DFT results

Crystal; Space group; Theory; Computed band gap [eV]; experimental value
CsGeI3; R3m; QSGW; 1.71; band gap 1.6 eV
IrGe; P2₁3; DFT (r2SCAN); 0.00; IrGe (Pnma): band gap 0 eV (a metal, no gap)
Ca₂SeI₂; P3̄m1; hybrid DFT (HSE06); 3.70; -
ZrRh₆Si₃P; P6̄m2; DFT (r2SCAN); 0.00; -
GaBS3; Cc; r2SCANh; 3.02; -
SrSnN₂; R3̄m; DD-RSH-CAM with spin-orbit coupling; 2.24; -
LaRh2SnSi; P4/nmm; DFT (r2SCAN); 0.00; -
Au₂AsPO₆; Cm; hybrid DFT (HSE06); 2.69; -
Ta2VPt; Ama2; DFT-PBE; 0.00; -
PbCo₂H₃O₂(PO₄)₂; P1̄; r2SCAN+U; 0.87; -
Ba2Pa2O7; R-3m; hybrid DFT (HSE06); 3.64; -
Cu₂TiCl₆; R3̄; r2SCAN+rVV10; 0.90; -
RbLiBeF₄; Pna2₁; DD-r2SCANH with spin-orbit coupling; 13.38; -
MgRh₂Be₄; I4/mmm; DFT-PBE; 0.00; -
Ag3TaSe4; I-42m; DFT-PBE; 0.81; -
CaBe(CO3)2; C2; hybrid DFT (HSE06); 7.24; -
BiSbS2Cl2; Pmc21; r2SCAN+D4; 1.70; -
Rb2ThF6; P-62m; hybrid DFT (HSE06); 8.66; -
Sr₂GaNbO₆; I4/m; GW (G0W0 from r2SCAN); 5.46; band gap 3.8 eV (powder, diffuse reflectance)
La4Pd3Sb8; P-42m; DFT-PBE; 0.00; -
EuZnF₄; I4₁/a; DFT (r2SCAN); 0.00; -
RbBa₂ThAs₃; Cc; hybrid DFT (HSE06); 1.17; -
Ba₂InReO₆; Fm3̄m; DFT (r2SCAN); 0.00; -
Ba₅Co₂Nb₂O₁₄; P3̄m1; r2SCAN+U; 1.80; -